Simulation summary

## gallium monoarsenide (P63/mmc)
PBE+D3(BJ) results
B_0: 78 GPa
lab value: GaAs (F-43m): bulk modulus = 74.8 GPa

## hexagonal boron nitride
GFN1-xTB (tight binding) results
computed E_gap: 3.35 eV
lab value: band gap = 5.97 eV (h-BN, approximate)

## ScBa2TaO6 (P4/mmm), P4/mmm order with 67% unlike pairs
r2SCAN results
remark: doubtful: it includes the strain energy of another functional's geometry
enthalpy of formation: -3.51 eV/atom

## hexagonal cadmium(II) telluride
LDA results
conduction-band effective mass: 0.06 m_e
lab value: CdTe (F-43m): electron mass = 0.11 m_e (298 K)